Calculated properties

- SnTiHf2S8, freestanding sheet, in-plane uniaxial ε = +1%, ⊥ shortest lattice translation: GGA-PBE calculated bandgap 0.68 eV
- ordered Sn0.2Si0.8 [Cm, no. 8]: HSE06@PBE calculated bandgap 0.80 eV
- InGaAl2Sb4 [Cm], +1% uniaxial strain along [001], other dimensions held: HSE06@PBE calculated bandgap 1.01 eV
- ordered In0.75Ga0.25P [Cm, no. 8], uniaxial strain ε = -0.5% along [001]: r²SCAN calculated bandgap 1.04 eV [expt.: In0.75Ga0.25P (P63mc): band gap 1.6 eV (nanostructure, 10 K, photoluminescence assigned to band-to-band emission)]
- Zn2MgO3 [Imm2, no. 44]: HSE06@PBE calculated bandgap 3.14 eV [expt.: Zn2MgO3 (alloy, P63mc): band gap 3.99 eV (film, optical transmission)]
- ordered Cd0.5Hg0.5Se [P3m1, no. 156], uniaxial strain ε = -0.75% along [1-100]: MS2 calculated bandgap 0.00 eV
- Nb2Zr2Pb2SrO12 [R-3m, no. 166]: GGA-PBEsol calculated bandgap 2.21 eV
- spinel MgIn2O4 [Fd-3m]: PW91 calculated bandgap 1.86 eV